| compound | symmetry | case | experimental value | functional | result |
|---|---|---|---|---|---|
| Y2C | R-3m | +1.5% uniaxial strain along [0001] | unstrained Y2C (R-3m): volume 22.71 Å³/atom (diffraction) | r2SCAN | volume per atom 23 Å³/atom |
| ordered AlP0.5As0.5 | P-4m2 | +4.5% biaxial strain in the (001) plane, other dimensions held | - | RPBE | strain energy 41.91 meV/atom; ⟨σ_∥⟩ (tension positive) 6.032 GPa |